We ran rVV10+SOC on C32H22CuN8O4S4 (P1) (pressurized to 2 GPa) and found that its largest local spin magnetic moment μ_spin is 0.317 μ_B and its maximum absolute site-resolved orbital moment m_orb is 0.012 μ_B. We ran PET-OMAD-S (machine-learned potential) on ZrNbSi2P2 (P4mm) and found that its lowest optical-branch frequency at the BZ center (negative for an imaginary mode) is 124.4 cm⁻¹. We ran BEEF-vdW on Sc4TiMnPt6 (P-3m1) (remark: doubtful: it includes the strain energy of another functional's geometry) and found that its ΔE_f is -0.9 eV per atom. When Pt4Al (I4/m) is calculated with PET-OMat-S (machine-learned potential), the incompressibility is 218 GPa. We ran DFT-HSE06 on BaTl2Se2O8 (R-3m) (remark: doubtful) and found that its orientationally averaged effective hole mass (harmonic average) is 2.726 m₀. When Ag5Cu2Au (Pm) is calculated with DFT-r2SCAN, the electronic DOS in a window of about ±0.4 eV centered on the Fermi energy is 0.258 states/eV per atom and the ΔE vs. Pmm2 order is 18.66 meV per atom. We ran r²SCAN+SOC on Zr2VW3 (P4/mmm) and found that its average volume per atom is 17 A^3/atom. We ran r²SCAN+D3(BJ) on F (Fmmm) (at 6 GPa) and found that its average volume per atom is 11 A^3/atom. When ReRuFeAl (F-43m) is calculated with DFT-PBEsol, the electronic DOS in a window of about ±0.2 eV centered on the Fermi energy is 0.953 states/eV per atom, the ⟨v_F⟩ is 2.134 10⁵ m/s, the spin polarization ratio near the Fermi energy is 69.56 %, the modulus of rigidity (Hill average) is 47.37 GPa, the E_Hill is 134.0 GPa and the C11 is 274.8 GPa. We ran DFT-r2SCAN on CaCu6Ga2 (P4/mmm) and found that its crystallographic density D_x is 6.984 g/cm3, its mean nearest-neighbour distance is 2.521 Å, its lattice parameter a is 4.101 Å, its lattice parameter c is 7.929 Å and its mean bond length between the Ga site and its 6 nearest neighbours is 2.493 Å. When CmS2 (P21/m) ([001] axis strained uniaxially by +0.8%) is calculated with DFT-PBEsol, the average volume per atom is 20 A^3/atom. In the lab, CH6BF4N3 (R3m) at ambient pressure shows an optical gap of 6.42 eV (UV transmission cut-off edge). We ran HSE06+D3 on CH6BF4N3 (R3m) (pressurized to 6 GPa) and found that its calculated direct band gap is 7.395 eV and its orientationally averaged effective hole mass (harmonic average) is 2.584 m₀. We ran DFT-r2SCAN on distrontium iridium tetroxide (P4/mmm) (ε_biax = -1% in the (100) plane) and found that its lattice parameter c is 3.357 Å, its crystallographic density D_x is 6.315 g/cm3, its mean nearest-neighbour distance is 2.125 Å, its minimum first-shell coordination distance d_min of Ir is 1.912 Å, its longest center-to-vertex distance in the Ir coordination polyhedron is 1.912 Å and its strain perpendicular to the (100) plane is 0.370 %. We ran AM05 on PdFe2Te4 (C2/m) (up-down-up-down spin configuration) and found that its largest local spin magnetic moment μ_spin is 0.985 μ_B. When TaMnNiRh (I-4m2) is calculated with DFT-HSE06 (remark: doubtful: it relaxed to a cell whose proportions differ from the given one's by over 8%), the calculated band gap is 0.0 eV. When CuFe2CoNi (P4mm) is calculated with HISS, the electronic DOS in a window of about ±0.2 eV centered on the Fermi energy is 0.309 states/eV per atom, the spin polarization ratio near the Fermi energy is -42.52 % and the largest local spin magnetic moment μ_spin is 3.183 μ_B. We ran DFT-PBEsol on LiCu2AgZrSe4 (P-42m) (+4.5% shear strain between [001] and [100]) and found that its strain-induced change in total energy is 2.016 meV per atom and its σ_shear is 0.640 GPa. Measurements on LiLa2OsO6 (P21/c) find an ordered moment of 1.81 μB (for Os, at 3.5 K, by neutron diffraction, on a powder). When LiLa2OsO6 (P21/c) is calculated with DFT-PBEsol, the largest local spin magnetic moment μ_spin is 1.912 μ_B. When Br3F (Cmc21) is calculated with rev-vdW-DF2, the orientationally averaged effective hole mass (harmonic average) is 2.228 m₀. We ran PBEsol+DMFT on Fe2Co2Al3Si (P4/mmm) (P4/mmm-ordered, unlike-pair fraction 8%) and found that its largest local d moment surviving at long times in the paramagnet is 0.434 μ_B, its largest instantaneous d-electron local moment is 1.663 μ_B and its QP mass enhancement is 1.489. When Sr2Bi2O2Se3 (C2/m) (ε_biax = +1.5% in the (001) plane) is calculated with DFT-PBEsol, the strain-induced change in total energy is 2.870 meV per atom and the half-trace of the in-plane stress tensor (compression negative) is 1.321 GPa. When Y2TaP3O (Immm) is calculated with LAK, the electronic DOS in a window of about ±0.2 eV centered on the Fermi energy is 0.052 states/eV per atom. We ran DFT (LDA) on Ni2AuBi (F-43m) and found that its average volume per atom is 16 A^3/atom. When CoPt2Al5 (I4/mmm) is calculated with DFT-PBEsol, the electronic DOS in a window of about ±0.2 eV centered on the Fermi energy is 0.376 states/eV per atom. Measurements on C26H18N4Ni (Cmc21) find a = 20.428, b = 12.905, c = 6.973 Å (150 K, diffraction, on the paper's own axes). We ran r²SCAN+rVV10 on C26H18N4Ni (Cmc21) (pressurized to 4.5 GPa) and found that its lattice parameter a is 19.90 Å, its lattice parameter b is 12.28 Å, its lattice parameter c is 6.161 Å, its crystallographic density D_x is 1.964 g/cm3, its mean nearest-neighbour distance is 1.167 Å and its minimum first-shell coordination distance d_min of C is 1.078 Å. When Ba2UCuS6 (Fm-3m) is calculated with DFT-HSE06, the calculated band gap is 0.0 eV. We ran PET-OMat-S (machine-learned potential) on a sheet of SnS2 (+2% biaxial strain in its plane) and found that its strain-induced change in total energy is 7.973 meV per atom and its mean in-plane 2D stress (positive = tensile) is 1.535 N/m. When TaCu (Pm-3m) is calculated with optB88-vdW, the electronic DOS in a window of about ±0.2 eV centered on the Fermi energy is 0.520 states/eV per atom. When Ga2S2Te (I41md) ([100] axis strained uniaxially by -0.5%) is calculated with DFT-HSE06 (remark: doubtful), the orientationally averaged effective hole mass (harmonic average) is 1.663 m₀. When SrScAgTe3 (Cmcm) is calculated with PBE0-1/3, the calculated direct band gap is 2.379 eV. We ran evGW0@r²SCAN on CsLiWO4 (I-4) and found that its calculated band gap is 7.4 eV. We ran DFT (LDA) on PtAuBi2 (P-3m1) and found that its lowest optical-branch frequency at the BZ center (negative for an imaginary mode) is 68.84 cm⁻¹.